When Ag4 Cd1 (No. 71) is calculated with DFT (r2SCAN), the mass density is 10.13 g cm⁻³, the ⟨dNN⟩ is 2.897 Å, the a-axis length is 2.922 Å, the unit-cell parameter b is 4.146 Å, the unit-cell parameter c is 14.71 Å and the mean Cd-site bond distance (CN = 12) is 2.946 Å.
We ran DFT (PBEsol) on Ba1 Br2 Ca1 F2 (No. 99) and found that its lowest zone-center optical phonon frequency (negative if imaginary) is 77.37 cm⁻¹, its ⟨ε∞⟩ is 3.486, its direction-averaged n(0) is 1.867 and its birefringence (ne − no) is -0.049.
When HfPtPdAg (I-4m2) is calculated with hybrid DFT (HSE06) (remark: without LO-TO splitting), the highest optical phonon frequency at Γ is 178 cm⁻¹.
When Au1 Sb1 Sr2 (No. 123) is calculated with vdW-DF3-opt2, the polycrystalline longitudinal sound velocity is 3.231 km s⁻¹, the polycrystalline shear wave velocity is 1.816 km s⁻¹ and the Debye temperature ΘD from the average sound velocity is 194.3 K.
We ran DFT (r2SCAN) on Fe1 Pd1 Pt2 (No. 123) (+0.75% uniaxial strain parallel to [110]) and found that its lowest zone-center optical phonon frequency (negative if imaginary) is 104.5 cm⁻¹.
We ran DFT (PBEsol) on Cd1 Mg1 S1 Te1 (No. 6) and found that its volume per atom is 28.3 Å3/atom.
When Al1 Ga7 S8 (No. 156) (+1% uniaxial strain parallel to [11-20]) is calculated with HSE06+D3(BJ), the volume per atom is 21.0 Å3/atom.
We ran DFT (r2SCAN) on Li3 Na3 Po2 Te1 (No. 44) and found that its longest Na bond length in the first coordination shell is 3.617 Å.
We ran hybrid DFT (HSE06) on CsRb2Au3 (P4/mmm) and found that its theoretical E_gap is 0.58 eV.
We ran r2SCAN+D3(BJ) on S7 Se3 Sn3 Ti2 (No. 156) (+0.75% uniaxial strain parallel to [11-20]) (remark: doubtful) and found that its lowest zone-center optical phonon frequency (negative if imaginary) is 14.94 cm⁻¹.
When Co1 In1 Si1 (No. 11) ((010) plane strained biaxially by +3%) is calculated with DFT (r2SCAN), the volume per atom is 15.8 Å3/atom.
When Ge1 Mo6 Sn1 (No. 200) is calculated with DFT (PBEsol), the volume per atom is 15.6 Å3/atom.
When Al1 In1 Rb2 S4 (No. 10) is calculated with DFT (PBEsol), the E_form is -1.04 eV/atom.
We ran HSE06+D3 on Ir4Se3SF4 (R3m) and found that its theoretical E_gap is 2.38 eV.
We ran GFN1-xTB (tight binding) on Ga5PAs4 (I-4m2) (+1.6% biaxial strain in the (001) plane) (remark: without LO-TO splitting) and found that its highest optical phonon frequency at Γ is 304 cm⁻¹.
When rutile SnO2 (No. 136) is calculated with hybrid DFT (HSE06), the volume per atom is 12.0 Å3/atom. Measurements on SnO2 (P42/mnm) find a volume of 11.97 Å³/atom (diffraction).
We ran DFT (r2SCAN) on Mg5 S4 Te1 (No. 119) (remark: without LO-TO splitting) and found that its highest optical phonon frequency at Γ is 390 cm⁻¹.
When Cs3RbBr4 (Cmmm) (+2% uniaxial strain along [001]) is calculated with DFT (r2SCAN), the a-axis length is 10.09 Å, the unit-cell parameter b is 14.43 Å, the unit-cell parameter c is 5.206 Å, the mass density is 3.523 g cm⁻³, the ⟨dNN⟩ is 3.576 Å and the min. Cs–1NN distance is 3.610 Å.
We ran DFT (PBEsol) on Mg1 S3 Zn2 (No. 119) (external pressure of 1 GPa) and found that its lowest zone-center optical phonon frequency (negative if imaginary) is 83.64 cm⁻¹, its average lattice thermal conductivity at 300 K is 15.87 W/m-K, its phonon thermal conductivity perpendicular to the c-axis at 300 K is 17.66 W/m-K and its average lattice thermal conductivity of the isotopically pure crystal at 300 K is 16.50 W/m-K.
We ran DFT (r2SCAN) on Al1 Pt2 Ti3 (No. 123) and found that its mass density is 9.993 g cm⁻³, its ⟨dNN⟩ is 2.777 Å, its a-axis length is 2.814 Å, its unit-cell parameter c is 11.77 Å and its mean Al-site bond distance (CN = 12) is 2.834 Å.
We ran DD-PBE0 on Br3 Cs1 I1 Rb3 (No. 38) and found that its theoretical E_gap is 6.71 eV.
We ran SevenNet-l3i5 (machine-learned potential) on ScS (P63/mmc) and found that its volume per atom is 18.0 Å3/atom. As measured, ScS (Fm-3m) has a volume of 17.23 Å³/atom (diffraction).
When GaAl3P3Sb (Pmm2) is calculated with GFN1-xTB (tight binding), the lowest zone-center optical phonon frequency (negative if imaginary) is 29.23 cm⁻¹.
We ran DFT (PBEsol) on Cu4 S1 Se7 Sn2 Zn2 (No. 1) (external pressure of 3 GPa) (remark: without LO-TO splitting) and found that its highest optical phonon frequency at Γ is 327 cm⁻¹.